| Formula | Space group | Case | lab value | Method | Remark | Result |
|---|---|---|---|---|---|---|
| Cu33Ag7 | P1 | - | - | r2SCAN | - | shear modulus G 39 GPa; E-modulus 108 GPa |
| CaYNi | Cmcm | - | - | r2SCAN | - | mean atomic volume 27.2 Å^3/atom |
| WFeP | Pnma | - | - | PBEsol | - | mean atomic volume 11.8 Å^3/atom |
| Ba<sub>2</sub>BiInSe<sub>5</sub> | Cmc2<sub>1</sub> | - | - | HSE06 | - | enthalpy of formation -1.37 eV/atom |
| Ca<sub>3</sub>C<sub>3</sub>Br<sub>2</sub> | Cmcm | start: r²SCAN | - | G0W0@r2SCAN | - | lowest direct E<sub>g</sub>^QP (G0W0 from r2SCAN) 2.71 eV; ΔE<sub>g</sub> (direct minus fundamental, G0W0 from r²SCAN) 0.07 eV |
| SrMg<sub>2</sub>V<sub>2</sub>O<sub>8</sub> | I4<sub>1</sub>cd | neutral vacancy on the oxygen sublattice | - | r2SCAN | - | M<sub>tot</sub>(with vacancy) − M<sub>tot</sub>(pristine) 0.00 Bohr magnetons |
| PbSnTe<sub>2</sub> | R-3m | bromine interstitial | - | the study of a defect (r2SCAN+rVV10, against HSE06's band edges) | - | defect formation energy (DFE) with E<sub>F</sub> at the center of the band gap, under defect-favoring growth conditions 2.32 eV; energy to form the interstitial from its elemental reservoir at a mid-gap Fermi level 1.19 eV |
| Hf4ON | P21/c | - | - | r2SCAN+rVV10 | - | enthalpy of formation -1.67 eV/atom |
| (11-1)-oriented Cs<sub>3</sub>P<sub>2</sub> surface | C2/c | - | - | r2SCAN+rVV10 | on (11−1), with the saddle 0.64 eV below the gas | activation energy for H<sub>2</sub>O dissociation from the gas phase (this run's DFT functional) 0.00 eV |
| Bi<sub>8</sub>In<sub>4</sub>TaNb<sub>3</sub>O<sub>28</sub> | P2/m | - | - | HSE06 | - | calculated SOC-corrected band gap 2.76 eV; density 8.39 g/cm3; energy relative to competing phases 65 meV per atom |
| Ba<sub>3</sub>Zn<sub>2</sub>Ga | C2/c | - | - | r2SCAN | - | mean atomic volume 34.5 Å^3/atom |
| Nb<sub>4</sub>SiTe<sub>4</sub> | Pbam | - | - | r2SCAN+rVV10 | - | K<sub>0</sub> 30 GPa |
| Sc4C2As | Cmcm | - | - | PBEsol | - | shear modulus G 76 GPa; E-modulus 189 GPa |
| (100)-oriented BiIn<sub>3</sub>Te<sub>4</sub> surface | I4/mmm | - | - | r2SCAN+rVV10 | - | E<sub>surf</sub> 0.38 J m⁻² |
| Na<sub>2</sub>VF<sub>5</sub> | P2<sub>1</sub>/c | - | - | r2SCAN+rVV10 | - | shear modulus G 23 GPa; E-modulus 61 GPa |
| Zn<sub>16</sub>Ga<sub>8</sub>PO<sub>16</sub>N<sub>7</sub> | Pm | gap: own, wavelength: 589, thickness: 500 | - | r2SCAN | - | calculated energy of the absorption threshold above the fundamental gap 0.10 eV; calculated Kane energy at the minimum direct band gap 0.57 eV; n at 589 nm 2.21; birefringence at a wavelength of 589 nm 0.046 |
| (116)-oriented NdCo₂B₂ surface | I4/mmm | no spin | - | r2SCAN | - | workfunction 3.54 eV |
| wurtz-kesterite Ag<sub>2</sub>ZnSiS<sub>4</sub> | - | - | - | the study of doping limits (r2SCAN, against HSE06's band edges) | - | n-type pinning energy below the CBM 1.17 eV; p-type pinning energy relative to the VBM 0.30 eV |
| zinc-blende InAs | F-43m | - | density 5.69 g/cm³ (zincblende, 300 K), cohesive energy 130 kcal/mol | r2SCAN | - | density 5.53 g/cm3; energy of cohesion 3.02 eV/atom |
| Cr3Si4 | I4/mmm | (112) surface, no spin | - | r2SCAN | - | E<sub>surf</sub> 2.24 J m⁻² |
| MgHgO2 | R-3m | - | - | r2SCAN | - | shear modulus G 29 GPa; E-modulus 81 GPa |
| ScNiAl | P-62m | - | - | r2SCAN | - | shear modulus G 32 GPa; E-modulus 87 GPa |
| D03 Fe3Co | Fm-3m | (110) surface | - | r2SCAN | - | energy of oxygen adsorption with the regularized-restored SCAN (r²SCAN) functional -1.243 eV |
| MnSnTeO<sub>6</sub> | P321 | - | saturation moment per atom 0.5444 μB (chiral trigonal, MnSb2O6 type, powder, 2.5 K, pulsed-field magnetisation) | r2SCAN | the magnetic order is undecided | magnetic moment per atom 0.00 μ_B/atom |
| Sb2TeSe2 | R3m | - | - | HSE06+D3 | - | calculated min. direct gap 0.47 eV; calculated SOC-corrected band gap 0.00 eV; density 6.53 g/cm3; energy relative to competing phases 7 meV per atom |
| Y2Au2Zn15 | R-3m | (0001) surface | - | RPBE | - | adsorption energy of intact CO (RPBE) -0.64 eV |
| Sr<sub>5</sub>Mo<sub>2</sub>N<sub>7</sub> | P-1 | - | - | DD-RSH-CAM with spin-orbit coupling | - | calculated DD-RSH-CAM direct–fundamental gap difference E<sub>g</sub>,dir − E<sub>g</sub> 0.04 eV |
| Hf<sub>4</sub>N | Pm-3m | - | - | r2SCAN | - | shear modulus G 85 GPa; E-modulus 216 GPa |
| (112)-oriented LaIr<sub>2</sub>Ge<sub>2</sub> surface | P4/nmm | - | - | r2SCAN+rVV10 | - | workfunction 4.00 eV |
| W2B | I4/mcm | (001) surface | - | PBEsol | - | workfunction 5.09 eV |
| Nb2Be3Al | P63/mmc | - | - | r2SCAN | - | magnetic moment per atom 0.00 μ_B/atom |
| Hf<sub>4</sub>ZrN<sub>5</sub> | I4/m | neutral vacancy on the nitrogen sublattice, N-rich growth conditions | - | r2SCAN | - | defect formation enthalpy ΔH<sub>f</sub> 3.26 eV |